Computed values

Fe11Li2N4Pd3 (Pmmm)
functional: r2SCAN
max. atomic moment: 3.04 μB
magnetization: 1.64 T
magnitude of the spin polarization at the Fermi level: 61 %
ferromagnetic stabilization energy relative to the lowest competing magnetic order: 44.5 meV per magnetic atom

Ba2BrP (P6_3/mmc)
functional: r2SCAN+rVV10
net magnetization: 0.00 μB per atom

InSe3Si (R-3), orbitals: In Se Si
functional: r2SCAN+rVV10
calculated minimum vertical gap of the isolated monolayer minus its band gap: 0.16 eV
isolated-layer ionization energy IE (work function if metallic): 6.22 eV
ΔE_vac across an isolated layer: 0.00 eV
calculated bulk-to-monolayer band-gap widening: 0.66 eV
2D magnetization M2D of a freestanding layer: 0 μB per nm²

Ag3As2K3 (R-3m)
functional: HSE06
ΔHf: -0.41 eV/atom

BaMn2Sb2 (I4/mmm)
functional: a test of r2SCAN's magnetic order (no splitting calculated)
mean altermagnetic spin-splitting energy calculated with the HSE06 hybrid functional: 0.000 eV

MnO (I-4m2), start: HSE06
functional: spin-polarised G₀W₀@HSE06
height of the lowest empty d state above the conduction band bottom from one-shot GW on top of HSE06: 2.98 eV

F3LiSn (Cmc2_1)
functional: HSE06+D3
calculated lowest direct bandgap: 4.95 eV
D_calc: 4.61 g cm⁻³
energy above the convex hull of competing phases: 33 meV/atom

Cl3GeNa (R3c)
functional: r2SCAN+rVV10
ΔHf: -1.41 eV/atom

O4TaY (I4_1/amd)
functional: HSE06
calculated lowest direct bandgap: 6.05 eV
measured: O4TaY (C2/c): band gap = 5.0 eV (transmittance)

Na2WF6 (I4/mmm)
functional: r2SCAN
ΔHf: -2.67 eV/atom

Cs2K2O7P2 (Cm)
functional: r2SCAN
mean atomic volume: 17.6 Å³/atom

Li2SrSiS4 (I-42m)
functional: r2SCAN
r2SCAN high-frequency relative permittivity: 4.30